- cubic cesium lead bromide: r²SCAN+rVV10 hole mass in the heaviest direction 0.17 mₑ, holes' distance to the next band at their edge 1.83 eV, electrons' least distance to the next band, among the states near their edge 0.00 eV, holes' least distance to the next band, among the states near their edge 1.73 eV; vs experiment: CsPbBr3 (Pnma): hole mass = 0.26 m_e (angle-resolved photoelectron spectroscopy)